Simulation summary

SevenNet-l3i5 (machine-learned potential) gives Sn substituting for Ti in 1T-TiSe2 (space group P-3m1) (1 in 9) (remark: doubtful: it includes the strain energy of another functional's geometry) a substitution energy E$_{sub}$ of 2.55 eV.

GGA-PBEsol predicts that a nitrogen atom occupying an oxygen lattice site (NO) (next to 3 Nb) in B-Nb$_2$O$_5$ (1 in 20) has a calculated width of the largest electronic gap close to E$_F$ of 1.448 eV and a calculated energy gap between occupied and unoccupied states of 0.882 eV. Measurements on undoped Nb2O5 (amorphous) find a band gap of 3.4 eV.

HSE06@PBE predicts that zincblende ZnSe (110) (14.2 Å film) has an ionization energy of 6.37 eV. Measurements on it find an ionisation energy of 6.82 eV ((110) face).

PET-OMAD-S (machine-learned potential) gives Au2Tl3Ga (space group Fmm2) a V/N of 22.7 Å3/atom.

GGA-PBEsol predicts that a neutral H interstitial in SiGe (space group P3m1) (32-atom cell) has a largest displacement magnitude among host-lattice atoms of 0.471 Å.

PBE0@PBE predicts that zincblende InP (space group #216) has a calculated band-gap energy of 2.17 eV. Experiment gives InP (F-43m) a band gap of 1.3 eV (p-type).

GGA-PBEsol predicts that Ti$_2$CrN$_3$ (010) (space group #71) (6.3 Å film) has a DOS near E$_F$ (about ±0.2 eV) of 0.374 states/eV per atom, a degree of spin polarisation around E$_F$ of 12.38 % and a maximum atom-resolved spin moment of 2.690 μB.

GGA-PBE predicts that CoPtGeSi (100) (space group #4) (4.8 Å film) has a mean distance to the closest neighbouring atom of 2.385 Å, a distance between the top and bottom atomic planes of the slab of 3.166 Å and a shortest interatomic distance d$_{min}$ of 2.359 Å.

GGA-PBEsol predicts that VNiSi (110) (space group #216) (5.7 Å film) has a mean distance to the closest neighbouring atom of 2.293 Å, a distance between the top and bottom atomic planes of the slab of 3.928 Å and a shortest interatomic distance d$_{min}$ of 2.261 Å.

LAK gives a (100) surface slab of Mg$_4$ZnO$_5$ (about 9 Å thick ({211} on the underlying cubic axes)) an ionization energy of 4.50 eV.

GGA-PBEsol gives the (11-20) surface of In4AlN2Sb3 (space group R3m) (6.2 Å film) an electron affinity χ of 4.55 eV.

revPBE predicts that face-centered cubic Pd has a DOS near E$_F$ (about ±0.2 eV) of 2.168 states/eV per atom and a Fermi-surface average of v$_F$ of 2.856 10⁵ m/s.

PBE0 gives AlIn$_3$N$_4$ (space group #215) a calculated band-gap energy of 2.24 eV.

PBE0@PBE predicts that a (110) surface slab of AlAs (about 14 Å thick) has an ionization energy of 6.11 eV.

r2SCAN meta-GGA predicts that AlInO$_3$ (space group #194) has a V/N of 10.9 Å3/atom.

PW91 predicts that ZnSiN$_2$ (11$\bar{2}$0) (space group #160) (4.6 Å film) has an ionization energy of 5.44 eV.